Calculated properties

| formula | space group | system | theory | remark | result | experiment |
|---|---|---|---|---|---|---|
| aluminum chloride (AlCl3) | #12 | ultrathin sheet, 3L | PBE+D3(BJ) | - | mh* (harmonic average over directions) 1.849 m0 | - |
| hafnium diselenide (HfSe2) | - | Bi_Hf in a sheet, substituted fraction x = 1/12 | DFT (PBEsol) | doubtful: the k-mesh, or the interpolation on it, may be too coarse | substitution energy E_sub 3.65 eV | - |
| ordered In0.8Ga0.2Sb | #8 | - | DFT (PBE) | - | unit cell dimension a 15.35 Å; b 4.647 Å; lattice parameter c 11.34 Å; volumetric mass density 5.374 g/cm3; mean nearest-neighbour (NN) spacing 2.803 Å; lattice parameter β (conventional cell) 119.6 degrees | - |
| Sb2SnTe4 | - | Al_Sn in a sheet, in-plane biaxial strain ε = +1%, substitution fraction 1/4 | DFT (PBEsol) | - | unit cell dimension a 4.322 Å; z_max − z_min of the atomic positions 10.82 Å; average of the 6 shortest interatomic distances from the doping site 2.925 Å; relative variation of the area per atom 0.000 % | - |
| ordered W0.5Mo0.5STe | #156 | In_Mo (next to 6 Te), 16.7% In doping | HSEsol | doubtful: the k-mesh, or the interpolation on it, may be too coarse | cell spin magnetic moment 2.999 μB; maximum site-projected spin moment 0.951 μB | - |
| Ba7Ga4As9 | Pmmn | Si substituting for As (site 5 of 5), 1 in 18 | DFT (PBE) | doubtful: it includes the strain energy of another functional's geometry | substitution energy E_sub 1.83 eV | - |
| wurtzite aluminum arsenide | - | (10-10) facet, thickness t = 7.0 Å | HSE03 | - | computed minimum vertical band gap 2.241 eV | bulk AlAs (F-43m): smallest direct gap = 3.13 eV |
| TiOBr | Pmmn | sheet, 2 layers | r2SCAN+rVV10 | - | vacuum work function 4.85 eV | - |
| SnSiO4 | C2221 | (110) surface, 10.2 Å film | PBE0@PBE | - | computed minimum vertical band gap 5.259 eV | - |
| N6NbTa5 | #189 | C_N (next to 1 Nb and 4 Ta), 16.7% C doping | DFT (PBEsol) | - | density of states N(E) averaged over approximately EF ± 0.4 eV 0.123 states/eV per atom | - |
| Fe2AlGaF10 | C2/m | - | DFT-LDA | - | volume 11.4 Å³ per atom | - |
| HfTiSi4 | Amm2 | - | PET-MAD-S 1.6 (machine-learned potential) | - | arithmetic mean of the Voigt and Reuss shear moduli 97.06 GPa; polycrystalline Young's modulus (Hill) 233.3 GPa | - |
| ordered Hf0.5Ti0.5O2 | #14 | - | DFT (r2SCAN) | doubtful: it includes the strain energy of another functional's geometry | heat of formation -3.59 eV per atom | HfTiO4 (orthorhombic alpha-PbO2 type, disordered, Pbcn): formation enthalpy = -2034 kJ/mol (powder, 298 K, oxide-melt solution calorimetry with tabulated oxide enthalpies) |
| ordered AlAs0.25P0.75 | #215 | - | LAK | - | heat of formation -0.71 eV per atom | - |
| alpha-quartz germanium dioxide | #154 | - | DFT-LDA | - | volume 12.5 Å³ per atom | volume = 13.54 Å³/atom (298 K, diffraction) |
| wolframite-type zinc tungstate | - | (0 0 1) facet, thickness t = 5.0 Å | HSE06@PBE | - | computed minimum vertical band gap 5.736 eV | - |
| CdMgO6Zn4 | #8 | V_Zn[0] (site 3 of 4), simulation box of 36 atoms | DFT (r2SCAN) | - | cell spin magnetic moment 1.994 μB; maximum site-projected spin moment 0.330 μB | - |
| LaNb2O8Y | #5 | La_Nb[0] (site 2 of 2), simulation box of 24 atoms | DFT (PBEsol) | - | cell spin magnetic moment 1.999 μB; maximum site-projected spin moment 0.402 μB | - |
| ordered Ge2.5Si0.5N4 | #216 | Si_Ge[0] (4-fold site), 28-atom cell, chemical potentials of the pure elements | vdW-DF | doubtful: it includes the strain energy of another functional's geometry | defect formation enthalpy ΔHf -2.30 eV | - |
| CoFeP | #62 | - | DFT (PBEsol) | - | volume 10.5 Å³ per atom | - |
| Ca2In | Pnma | (010) surface, 8.0 Å film | PET-OMAD-S (machine-learned potential) | - | surface energy σ 0.62 J/m² | - |
| ordered Sc0.8Al0.1In0.1N | #83 | - | MACE-MPA-0 (machine-learned potential) | - | heat of formation -1.62 eV per atom | - |
| Pt3Se4Te2 | #12 | (0 1 0) facet, thickness t = 3.9 Å | DFT-LDA | doubtful: it includes the strain energy of another functional's geometry | surface energy σ 0.61 J/m² | - |
| 3C-silver | - | (1 1 1) facet, thickness t = 7.0 Å | DFT (PBEsol) | - | density of states N(E) averaged over approximately EF ± 0.2 eV 0.302 states/eV per atom | - |
| ordered CdSe0.5Te0.5 | #156 | (11-20) facet, thickness t = 8.9 Å | SCAN | doubtful: it includes the strain energy of another functional's geometry | surface energy σ 0.24 J/m² | - |
| Ge2PbSi | #160 | (11-20) facet, thickness t = 4.2 Å | DFT (PBEsol) | - | EA 4.42 eV | - |
| Co2CuLiO8 | #71 | - | MACE-MPA-0 (machine-learned potential) | - | highest Γ-point phonon frequency of the simulation cell 655.7 cm-1; excess enthalpy over a mechanical mixture of Cmmm CoCuO4 and Cmmm CoLiO4 8.824 meV atom⁻¹ | - |
| periclase (magnesium oxide) | - | (0 0 1) facet, thickness t = 12.6 Å | hybrid DFT (HSE06) | - | IP 6.36 eV | MgO (Fm-3m): ionisation energy = 6.7 eV (MIES) |
| AlN4Sc2Y | #47 | O_N (next to 2 Al and 4 Sc), substituted fraction x = 1/16 | DFT-LDA | - | substitution energy E_sub -3.39 eV | - |
| hafnium germanate (HfGeO4) | #65 | (1 0 0) facet, thickness t = 13.2 Å | HSE06@PBE | - | computed energy band gap 2.70 eV | - |
| B2 CoFe | Pm-3m | (110) surface, 7.9 Å film | DFT (PBEsol) | - | vacuum work function 5.00 eV | - |
| 6R-calcium digermanide | - | (11-20) facet, thickness t = 4.0 Å | DFT (PBEsol) | - | mean nearest-neighbour (NN) spacing 2.559 Å; slab thickness between the outermost nuclei 2.305 Å; shortest nearest-neighbor distance 2.322 Å | - |